Calculated properties

compound  space group  case  theory  remark  result  experimental value
Mg3CdZn4O8  Pm  at 12 GPa  DFT (PBE)  -  volume per atom 12 A^3/atom  -
V2S2SeTe  -  2D form  DFT (PBE)  -  average nearest-neighbor distance 2.437 Å; thickness t measured between outermost atomic centres 3.311 Å; a-axis lattice constant 3.317 Å; length of lattice vector b 5.750 Å; average nearest-neighbor distance at the 6-coordinate V site 2.487 Å  -
InSbSe2Te  R3m  -  PBEsol+D3  doubtful: the gap is so narrow that the bands may be inverted  CBM effective mass 0.16 m_0  -
PtAsF  -  2D form  DFT (PBE)  doubtful  VBM depth below vacuum 6.0 eV  -
Ni4GeSi3  R3  -  MACE-MPA-0 (machine-learned potential)  -  volume per atom 12 A^3/atom  -
Ni2Ge  P63/mmc  -  revPBE  doubtful: it includes the strain energy of another functional's geometry  formation energy -0.3 eV atom⁻¹  Ni2Ge (Pnma): formation enthalpy = -26.3 kcal/mol (298 K)
NbVO5  Cm  -  DFT (PBE)  -  computed Eg^dir 1.976 eV  -
CrGa4  C2/m  +2% biaxial strain in the (001) plane  DFT (PBE)  -  a-axis lattice constant 9.250 Å; length of lattice vector b 3.892 Å; lattice parameter c 6.224 Å; volumetric mass density 6.647 g/cm3; average nearest-neighbor distance 2.729 Å; distance from chromium to the closest atom in its first coordination shell 2.802 Å  -
Ta  Im-3m  +2.4% uniaxial strain along [110]  MS2  -  near-Fermi-level density of states (DOS, window half-width ≈ 0.2 eV) 1.359 states/eV per atom; avg. Fermi velocity vF 5.822 10⁵ m/s  -
Ti2AlO4  Fd-3m  at 12 GPa  rSCAN  -  near-Fermi-level density of states (DOS, window half-width ≈ 0.4 eV) 0.455 states/eV per atom  -
Cu3In2AlO6  C2/m  at 3 GPa  DFT (PBE)  doubtful: the result may have an error that comes from the set-up or the analysis  longest O–neighbour distance in the first coordination sphere 2.187 Å  -
InAlSTe2  -  2D form  DFT (PBE)  -  near-Fermi-level density of states (DOS, window half-width ≈ 0.2 eV) 0.288 states/eV per atom  -
TaTe4  P4/mcc  -  DFT (PBE)  -  volume per atom 30 A^3/atom  TaTe4 (P4cc): volume = 28.89 Å³/atom (diffraction)
InGaPSb  R3m  +3% uniaxial strain along [11-20], other dimensions held  DFT (PBEsol)  -  near-Fermi-level density of states (DOS, window half-width ≈ 0.2 eV) 0.143 states/eV per atom; strain-induced change in total energy 5.421 meV atom⁻¹; uniaxial normal stress (compression negative) 2.227 GPa  -
TaTi2Co6  C222  -  DFT (PBEsol)  -  volume per atom 12 A^3/atom  -
YSc2Ga2N5  R3m  -  DFT-LDA  doubtful: it includes the strain energy of another functional's geometry  formation energy -1.4 eV atom⁻¹  -
Ta3Al  Pm-3n  -  DFT (PBEsol)  -  formation energy -0.1 eV atom⁻¹  Ta3Al (phase not stated): formation enthalpy = -37.2 kJ/mol (298 K, Knudsen effusion mass spectrometry)
InAl2PAs2  Imm2  -1.2% biaxial strain in the (010) plane  HSE06@PBE  -  computed Eg 2.1 eV  -
CoV2O4  I41/amd  -  PBE+U  -  net spin moment 0.0 μ_B/atom  CoV2O4 (spinel, Fd-3m): saturation moment per atom = 0.19 μB
HfZr4C2N3  Cm  -  DFT (PBE)  -  formation energy -1.5 eV atom⁻¹  -
alpha-Ge3N4  -  +3.6% uniaxial strain along [0001]  DFT-LDA  -  CBM effective mass 0.26 m_0  -
CdHgBr4  P-4m2  -1% biaxial strain in the (001) plane  PBE+D3(BJ)  -  a-axis lattice constant 4.132 Å; lattice parameter c 11.58 Å; volumetric mass density 5.311 g/cm3; average nearest-neighbor distance 2.646 Å; distance from mercury to the closest atom in its first coordination shell 2.663 Å; longest Hg–neighbour distance in the first coordination sphere 2.663 Å  -
Ag2CO3  P21/m  +1.2% shear strain between [100] and [010]  DFT (PBE)  -  CBM effective mass 0.74 m_0  -
LiH  Fm-3m  +2% uniaxial strain along [111]  DFT (PBE)  -  volume per atom 8 A^3/atom  unstrained LiH (Fm-3m): volume = 8.45 Å³/atom (diffraction)
Pb2OSe  P-4m2  -  DFT-LDA  -  volume per atom 22 A^3/atom  -
AsF5  I4/m  +0.5% biaxial strain in the (001) plane  rev-vdW-DF2  -  strain-induced change in total energy -0.052 meV atom⁻¹; mean in-plane stress σ∥ (positive = tensile) 0.097 GPa  -
ZnPbO2  P4mm  -  rev-vdW-DF2  -  Voigt–Reuss–Hill shear modulus 14.84 GPa; aggregate Young's modulus Y (VRH) 39.84 GPa; C11 117.0 GPa; C12 114.4 GPa; C13 20.36 GPa  -
Hf3TiN4  Pm-3m  +0.5% uniaxial strain along [111]  SevenNet-l3i5 (machine-learned potential)  -  volume per atom 11 A^3/atom  -
InP  R-3m  -  GW (G0W0 from PBE)  -  computed Eg 0.9 eV  InP (F-43m): band gap = 1.41 eV (direct)
In6Se7  P21/m  +1.6% uniaxial strain along [010], other dimensions held  r2SCAN meta-GGA  -  strain-induced change in total energy 1.544 meV atom⁻¹; uniaxial normal stress (compression negative) 1.214 GPa  -
Hf2Zr3S10  -  2D form  RPBE  -  VBM depth below vacuum 6.4 eV  -
NbZr3N4  Cmmm  -  WC  -  near-Fermi-level density of states (DOS, window half-width ≈ 0.2 eV) 0.391 states/eV per atom  -